Computed values

PBE0 predicts that Li2ClI [I-42d] (+1.5% equibiaxial strain in (001)) has a calculated smallest direct gap of 6.159 eV. HSE06 hybrid DFT predicts that CaHAs [Pnma] has a calculated smallest direct gap of 1.295 eV. HSE06 hybrid DFT predicts that Ba4SiGeO8 [Pmn2_1] (P = 16 GPa) has a lattice constant a of 5.537 Å, a lattice constant b of 7.304 Å, a lattice constant c of 9.780 Å, a density of 6.532 g/cm³, a mean distance to the nearest neighbour of 1.920 Å and a shortest distance from Ge to its first shell of neighbours of 1.718 Å. HSE06 hybrid DFT predicts that Al5P4Sb [Imm2] has a calculated smallest direct gap of 1.168 eV. GGA-PBEsol gives SrRh2P2 [P3_221] (remark: without LO-TO splitting) a top optical phonon of 460 cm-1. HSE06 hybrid DFT predicts that PdNiAuSn [I-4m2] (remark: doubtful: it includes the strain energy of another functional's geometry) has an energy of formation of -0.29 eV/atom. r2SCAN meta-GGA predicts that MgHgBe2Te4 [P3m1] (on the lattice of CdHgBe2Te4) has a mean distance to the nearest neighbour of 2.588 Å and a mean distance from the Mg site to its 4 nearest neighbours of 2.746 Å. GGA-PBEsol gives InGa3N4 [Amm2] a calculated band gap of 0.77 eV. Measurements on InGa3N4 (alloy, P63mc) find a band gap of 2.55 eV (film, 105 nm, 295 K, optical transmission).